[Boltzmann equation in r2SCAN+rVV10] InAl4Sb5 (space group No. 44): off-diagonal fraction κOD/κL at room temperature (BTE, r2SCAN) = 0.80 %, lattice thermal conductivity anisotropy ratio κ_max/κ_min at room temperature (BTE, r2SCAN) = 1.50, lowest principal lattice thermal conductivity at room temperature from the phonon Boltzmann equation with r2SCAN force constants = 15.79 W/m-K, r2SCAN BTE mode-averaged phonon linewidth normalized by frequency at room temperature = 0.38 %, average lattice thermal conductivity at room temperature (r2SCAN+rVV10) = 19.1 W/m-K
[r2SCAN meta-GGA] Ti2NbO6 (space group No. 136), (110) surface: surface energy per unit area = 0.68 J/m^2
[r2SCAN meta-GGA] Nb4V2Si5 (space group No. 72): mass density = 6.35 g/cc, ΔE vs. competing phases = -15 meV atom⁻¹, E_coh per atom = 5.97 eV/atom, density of states at the Fermi level = 0.56 per eV per atom
[r2SCAN+rVV10] Zr2CuGe4 (space group No. 63), (171) surface: surface energy per unit area = 1.69 J/m^2
[HSE06 hybrid DFT] Mg2SiO4 (space group Fd-3m): heat of formation = -2.87 eV/atom; vs observed: formation enthalpy -2130 kJ/mol (298.15 K)
[r2SCAN meta-GGA] Gd2MoO6 (space group C2/c): r2SCAN BTE mean free path Λ50 at 50% thermal conductivity accumulation at room temperature = 26.4 nm, r2SCAN BTE 4ph share of heat-carrying phonon scattering at room temperature = 5.0 %
[r2SCAN meta-GGA] SrV3O7 (space group Pmmn): heat of formation = -2.83 eV/atom
[r2SCAN meta-GGA] Mg2RhAl4Ge2 (space group No. 139): net magnetic moment μ = 0.00 Bohr magnetons per atom
[r2SCAN+rVV10] BaIn2Sb4 (space group No. 62): lattice thermal conductivity κa at room temperature from r2SCAN BTE calculations = 0.86 W/m-K, lattice thermal conductivity along the b axis at room temperature (BTE, r2SCAN) = 1.60 W/m-K, c-axis κ_lat at room temperature from first-principles Boltzmann transport (r²SCAN) = 0.62 W/m-K, r2SCAN BTE mean free path Λ50 at 50% thermal conductivity accumulation at room temperature = 24.9 nm, r2SCAN-BTE orientationally averaged lattice thermal conductivity at room temperature in the isotopically pure limit = 1.03 W/m-K, r2SCAN BTE 4ph share of heat-carrying phonon scattering at room temperature = 8.9 %; vs observed: thermal conductivity 1.7 W/(m K) (298 K, total, ingot sample, p-type)
[r2SCAN meta-GGA] FeSb2O6 (space group No. 136), (110) surface: work function φ = 5.71 eV
[ensemble Monte Carlo (on r2SCAN's valleys corrected by HSE06)] ZnBeSe2 (space group No. 122): drift velocity of electrons in an electric field of 20 kV/cm = 0.498 10⁷ cm/s
[r2SCAN+rVV10] InSiSe3 (space group R-3): min. optical phonon freq. = 52 cm⁻¹, highest zone-centre phonon wavenumber with the longitudinal-optical (LO) correction = 539 cm⁻¹
[r2SCAN meta-GGA] Fe5Pd4 (space group No. 139): bulk modulus K = 173 GPa
[r2SCAN meta-GGA] Zr4Al5 (space group No. 139), (001) surface: work function φ = 3.76 eV
[derived from AMSET without the carriers' screening of phonons (r2SCAN's bands fitted to HSE06's, with spin-orbit coupling), and from the phonons' Boltzmann equation (r2SCAN+U)] CsCuO2 (space group No. 63): dimensionless figure of merit at room temperature, optimised over hole concentration, using the computed phonon thermal conductivity = 0.0124
[r2SCAN meta-GGA] MnFeSi2 (space group No. 4): heat of formation = -0.29 eV/atom
[HSE06 hybrid DFT] CdBeTe2 (space group No. 122): net magnetic moment μ = 0.00 Bohr magnetons per atom
[r2SCAN+rVV10] TlZrF5 (space group No. 14): average volume per atom = 14.6 Å3/atom; vs observed: volume 15.10 Å³/atom (diffraction)
[vdW-DF3-opt2] Hf3B4 (space group No. 71): average volume per atom = 11.5 Å3/atom
[r2SCAN meta-GGA] InGeSe3 (space group No. 148): mass density = 5.26 g/cc, ΔE vs. competing phases = -32 meV atom⁻¹, E_coh per atom = 3.29 eV/atom
[Boltzmann equation in r2SCAN] YMoN2 (space group No. 62) (remark: without scattering by electrons; metallic, and in good metals electrons carry most of the heat; the lattice part leaves out scattering by electrons, so may be too high): κph anisotropy (most conductive over least conductive direction) at room temperature in r2SCAN = 1.77, minimum over directions of the r2SCAN lattice thermal conductivity (LTC) at room temperature = 18.65 W/m-K, mean κ_lat at room temperature obtained by solving the phonon Boltzmann equation with r2SCAN force constants = 24.28 W/m-K
[Boltzmann equation in r2SCAN+U] MnB2O4 (space group No. 14): coherence fraction κC/κL at room temperature (r2SCAN+U, BTE) = 26.00 %, mean relative phonon linewidth at room temperature (BTE, r2SCAN+U) = 1.70 %
[r2SCANh] Li3SbSe4 (space group No. 31): low-frequency dielectric constant = 6.8
[DFT (PBEsol)] Co2GeAs (space group P21/c): mass density = 8.65 g/cc, ΔE vs. competing phases = -21 meV atom⁻¹, density of states at the Fermi level = 0.22 per eV per atom